Cu2InGaSeS3 (Cm) by GGA-PBEsol => atomic volume 20.2 Å³/atom
CsCo<sub>2</sub>P<sub>2</sub> (I4/mmm), ε_[001] = +1.6%, uniaxial by r²SCAN => atomic volume 19.9 Å³/atom
Mn<sub>3</sub>Ru (Pm-3m) by LAK (remark: doubtful: a missing or small moment may come from starting with too little spin, or none) => atomic volume 11.7 Å³/atom
Ba<sub>2</sub>Ca<sub>2</sub>GaSn (P-1) by PET-OMAD-S (machine-learned potential) => atomic volume 35.7 Å³/atom
MgZn2Hg3Se4Te2 (Cm) by SevenNet-l3i5 (machine-learned potential) => atomic volume 29.7 Å³/atom
Co<sub>9</sub>CuPd<sub>2</sub> (Immm) by r²SCAN => atomic volume 11.7 Å³/atom
LaAlB<sub>2</sub>O<sub>6</sub> (R-3) by AM05 => atomic volume 10.6 Å³/atom
AgAlSe<sub>2</sub> (silver aluminium diselenide) (R-3m) by HSE => atomic volume 23.3 Å³/atom [expt.: AgAlSe2 (I-42d): volume = 23.83 Å³/atom (diffraction)]
Pb<sub>2</sub>Ge<sub>2</sub>STe<sub>3</sub> (R3m), ε<sub>biax</sub> = +2.4% in the (0001) plane by GGA-PBEsol => atomic volume 28.4 Å³/atom
Ti<sub>2</sub>SSe<sub>2</sub>Te (P3m1) by rVV10 => atomic volume 23.2 Å³/atom
Sc2MoAl2Ga (C2/m) by r2SCAN-L => atomic volume 17.7 Å³/atom
BaAg<sub>2</sub>Si<sub>2</sub> (I4/mmm) by WC => atomic volume 21.2 Å³/atom
Ni2SiO4 (Fd-3m), -0.8% biaxial strain in the (110) plane by r2SCAN+rVV10 => atomic volume 9.1 Å³/atom [expt.: unstrained Ni2SiO4 (Fd-3m): volume = 9.30 Å³/atom (293 K, diffraction)]
ZnBiTe (Pmn2<sub>1</sub>) by DFT-LDA => atomic volume 25.9 Å³/atom
LiBaInSb<sub>2</sub> (I-4m2) by r²SCAN => atomic volume 30.3 Å³/atom
ordered Ga<sub>0.4</sub>Al<sub>0.6</sub>As (Imm2) by r²SCAN => atomic volume 22.8 Å³/atom